## BaCd$_2$Ge$_2$ (I4/mmm)
linear response in r²SCAN results
electron-phonon mass enhancement parameter λ at the r2SCAN level: 0.40

## Pd$_2$CdZn (P4/mmm)
PBEsol results
crystallographic density D$_x$: 10.76 g/cm3
electronic density of states at the Fermi level N(E$_F$): 0.23 per eV per atom

## SbPTe$_3$ (R3m)
r²SCAN+rVV10 results
cell volume per atom: 29.3 Å³ per atom

## MgCdIn4Se8 (F-43m)
r2SCAN results
formation energy from the elements: -0.82 eV/atom

## LuNi$_2$Ge$_2$ (I4/mmm)
r²SCAN, from the Fermi surface results
⟨ħω_p⟩: 5.06 eV

## Tl$_2$GeI$_4$ (Pbam)
r²SCAN+rVV10 results
crystallographic density D$_x$: 6.02 g/cm3
E$_{coh}$: 2.60 eV/atom

## BiIrTe (R3)
r²SCAN, averaged at 300 K results
direction-averaged hole mass: 0.32 m₀

## AsOBr (P2$_1$)
r²SCAN+D4 results
cell volume per atom: 26.9 Å³ per atom

## Pt$_2$Be$_2$Si (P3m1)
r2SCAN results
formation energy from the elements: -0.63 eV/atom

## Sr$_2$HgMoO$_6$ (C2/m)
r²SCAN, of the electrons alone, at long wavelengths results
n: 2.360
n$_{max}$ − n$_{min}$: 0.080

## PdGa5 (I4/mcm)
r2SCAN results
cell volume per atom: 17.1 Å³ per atom
experiment: volume 17.33 Å³/atom (diffraction)

## Cs$_2$GeOSe$_2$ (C2/m)
r²SCAN+rVV10 results
magnetic moment per atom: 0.00 μ_B/atom

## KGe$_5$As$_5$P$_2$ (Pmc2$_1$)
r²SCAN+rVV10 results
cell volume per atom: 27.9 Å³ per atom

## Li$_{10}$N$_3$Br (P-6m2)
HSE06 results
cell volume per atom: 12.8 Å³ per atom

## Li2MgGeO4 (P4122)
HSE06 results
theoretical E$_g$^dir: 5.84 eV
experiment: Li2MgGeO4 (orthorhombic Pmn2_1, Pmn21): band gap 5.47 eV (powder, 300 K, diffuse reflectance spectroscopy)

## La$_2$CuFeO$_6$ (I4/m)
r²SCAN+U results
smallest energy separation to the next band among states near the valence band maximum: 0.02 eV
m$_h$* along the lightest direction: 0.28 m₀
hole effective mass in the heaviest direction: 0.99 m₀
separation ΔE between the top valence band and the next lower band at the hole band edge: 0.09 eV